DFT results

PtAuO2 (space group P2/m)
functional: r²SCAN
density of states within about 0.2 eV of the Fermi level: 0.348 states/eV per atom

Ag4SeF2 (space group I4/mmm)
functional: r²SCAN
lattice constant a: 4.968 Å
lattice constant c: 11.76 Å
density: 6.278 g/cm³
mean distance to the nearest neighbour: 2.234 Å
shortest distance from Ag to another atom: 2.053 Å

HfNbGaC (space group Pm)
functional: r²SCAN
density of states within about 0.2 eV of the Fermi level: 0.380 states/eV per atom

SrCaCuO2F2 (space group Cmcm)
functional: r²SCAN
bulk modulus: 108 GPa

Mo3PtS7Te (space group Pm), -2.4% uniaxial strain along [100]
functional: rev-vdW-DF2
remark: doubtful: the average over energy may be far from the value at the Fermi level itself, and can even change the other way
density of states within about 0.4 eV of the Fermi level: 0.162 states/eV per atom

Ga5Al2Sb7 (space group I-4m2), +2.4% strain applied along the [001] axis
functional: LAK
hole mass (harmonic mean over directions): 0.113 m_e

Sr2HfPtO6 (space group Fm-3m)
functional: WC
formation energy: -2.54 eV per atom

Li3PrBi2 (space group P-3m1)
functional: MACE-MPA-0 (machine-learned potential)
volume: 24.0 Å³ per atom
lab value: volume 23.38 Å³/atom (200 K, diffraction)

MgSnBr6 (space group R-3)
functional: SevenNet-0 (machine-learned potential)
formation energy: -1.00 eV per atom

6R-TaSe2, biaxially strained by +1% in the (0001) plane
functional: r²SCAN+rVV10
calculated band gap: 0.00 eV
lab value: unstrained TaSe2 (phase not stated): band gap 0 eV (a metal, no gap)

La2Ag2ZnCd (space group P-3m1)
functional: MACE-MPA-0 (machine-learned potential)
elastic constant C44: 21.01 GPa
Poisson's ratio (Hill average): 0.320
longitudinal speed of sound in a polycrystal: 3.253 km/s
transverse speed of sound in a polycrystal: 1.673 km/s
elastic Debye temperature: 190.5 K

Rb2InBiI6 (space group Fm-3m)
functional: M06-2X
calculated band gap: 2.73 eV

Ag4In2SnSb (space group Pm)
functional: MACE-MPA-0 (machine-learned potential)
remark: doubtful: it relaxed to a cell whose proportions differ from the given one's by over 8%
lowest optical phonon at the zone centre (negative if imaginary): 34.94 cm⁻¹

SrVSbO6 (space group P-1), ordered, space group P-1, 33% unlike pairs
functional: r²SCAN
density: 4.702 g/cm³
mean distance to the nearest neighbour: 1.890 Å
lattice constant a: 5.208 Å
lattice constant b: 7.293 Å
lattice constant c: 7.517 Å

α-AlH3
functional: HSE06@PBE
calculated band gap: 3.64 eV
lab value: optical gap 3.72 eV (powder, UV-vis diffuse reflectance absorption edge)

Ge13C (space group I-4m2)
functional: PET-OMat-S (machine-learned potential)
elastic constant C44: 54.35 GPa
Poisson's ratio (Hill average): 0.213
Vickers hardness (empirical estimate): 6.670 GPa
longitudinal speed of sound in a polycrystal: 4.841 km/s
transverse speed of sound in a polycrystal: 2.925 km/s
elastic Debye temperature: 343.7 K

MnSi2 (space group Fm-3m)
functional: PET-OMat-S (machine-learned potential)
formation energy: -0.09 eV per atom

Ca2Pt2Al (space group Immm), -1.5% strain applied along the [001] axis
functional: r²SCAN
volume: 21.1 Å³ per atom

Co6Sn5Al (space group Cmmm), FM state
functional: DFT-LDA
net magnetic moment: 0.24 μB per atom

Ta3Sn (space group Pm-3n), biaxially strained by +1% in the (110) plane
functional: CHGNet 0.3.0 (machine-learned potential)
energy relative to the unstrained cell: 1.722 meV/atom
mean in-plane stress, positive in tension: 1.442 GPa

HfTiAg (space group P4/mmm)
functional: MACE-MPA-0 (machine-learned potential)
bulk modulus: 108 GPa

Au2Mo2O7 (space group P-1)
functional: GGA-PBEsol
remark: doubtful
mean electron effective mass: 1.12 electron masses

Ba4Zr3O10 (space group I4/mmm)
functional: r²SCAN
formation energy: -3.56 eV per atom

CdSnCl6 (space group R-3)
functional: GGA-PBEsol
elastic constant C33: 55.90 GPa
elastic constant C44: 18.21 GPa
Poisson's ratio (Hill average): 0.264
longitudinal speed of sound in a polycrystal: 3.496 km/s
transverse speed of sound in a polycrystal: 1.978 km/s
elastic Debye temperature: 226.2 K